DFT results

## Sr4CuAuSb2 (space group P4/mmm)
MN15 results
volume: 30.8 Å³ per atom

## MgSn2As2 (space group Cmc21)
PET-MAD-S 1.6 (machine-learned potential) results
volume: 24.9 Å³ per atom

## CuPbSeF (space group P4/nmm)
r2SCAN results
volume: 18.4 Å³ per atom

## YbMn2Sn2 (space group I4/mmm)
MACE-MPA-0 (machine-learned potential) results
remark: not the ground state
volume: 22.0 Å³ per atom

## americium(III) chloride (space group P63/m)
r2SCAN results
volume: 25.2 Å³ per atom
measured: volume 24.86 Å³/atom (diffraction)

## Sr2CoN2O8 (space group C2/m), under 8 GPa pressure
PET-OMat-S (machine-learned potential) results
volume: 12.1 Å³ per atom

## TiSnSSe3 (space group Cm), ε_biax = +2% in the (100) plane
r2SCAN+D3(BJ) results
volume: 24.1 Å³ per atom

## RuPtNiAl (space group F-43m)
PBEsol results
volume: 13.3 Å³ per atom

## C12H10I2ZnN2O4 (space group P-1)
r2SCAN+D3(BJ) results
volume: 12.0 Å³ per atom

## Ge8SiC7 (space group P3m1), under 2 GPa pressure
LDA results
volume: 12.6 Å³ per atom

## Co5Al (space group P-62m), ε_biax = -2% in the (0001) plane
PBEsol results
volume: 10.4 Å³ per atom

## WMo (space group Cmm2), ε_biax = +3% in the (001) plane
WC results
volume: 16.2 Å³ per atom